Simulation summary

magnesium silicon nitride (P3m1), +1.5% biaxial strain in the (0001) plane; RPBE (remark: without LO-TO splitting); ω_max(Γ): 1000 cm⁻¹; vs experiment: unstrained MgSiN2 (wurtzite-derived orthorhombic, Pna21): highest zone-centre phonon 1026 cm⁻¹ (powder, Raman)
CdZnO2 (P3m1); PET-OMat-S (machine-learned potential) (remark: without LO-TO splitting); ω_max(Γ): 511 cm⁻¹
B1 vanadium monocarbide, at 20 GPa; DFT-LDA (remark: without LO-TO splitting); ω_max(Γ): 635 cm⁻¹
SnGeSi₄ (P3m1); DFT-LDA (remark: without LO-TO splitting); ω_max(Γ): 478 cm⁻¹
Hf₃Zr (Pmm2), +2.4% biaxial strain in the (010) plane; DFT (PBEsol) (remark: without LO-TO splitting); ω_max(Γ): 157 cm⁻¹
SiGe₂C (P6̄m2); PET-OMAD-S (machine-learned potential) (remark: without LO-TO splitting); ω_max(Γ): 818 cm⁻¹
InGaS₃ (R3c), +1.5% biaxial strain in the (0001) plane; SevenNet-l3i5+D3(BJ) (machine-learned potential) (remark: without LO-TO splitting); ω_max(Γ): 332 cm⁻¹
InAgO (C2/c); SevenNet-0 (machine-learned potential) (remark: without LO-TO splitting); ω_max(Γ): 422 cm⁻¹
Pb₂Zn₂TeSe₃ (Fmm2); PET-OMat-S (machine-learned potential) (remark: without LO-TO splitting); ω_max(Γ): 178 cm⁻¹
GaBP₂ (P6̄m2); rev-vdW-DF2 (remark: without LO-TO splitting); ω_max(Γ): 594 cm⁻¹
Al₄Te₂SeS (P3m1), at 4 GPa; MACE-MPA-0+D3(BJ) (machine-learned potential) (remark: without LO-TO splitting); ω_max(Γ): 437 cm⁻¹
LuTaN₂F₂ (P4̄m2); DFT (PBE) (remark: without LO-TO splitting); ω_max(Γ): 596 cm⁻¹
Ta₂Nb₃CN₄ (P3m1); MACE-MPA-0 (machine-learned potential) (remark: without LO-TO splitting); ω_max(Γ): 556 cm⁻¹
In₃GaP₄ (P4̄m2), -1.6% biaxial strain in the (001) plane; DFT (PBE) (remark: without LO-TO splitting); ω_max(Γ): 341 cm⁻¹
ZrNbN2 (P4/mmm); r2SCAN meta-GGA (remark: without LO-TO splitting); ω_max(Γ): 518 cm⁻¹
Pb₂GaSbO₆ (P4/mmm); DFT (PBE) (remark: without LO-TO splitting); ω_max(Γ): 663 cm⁻¹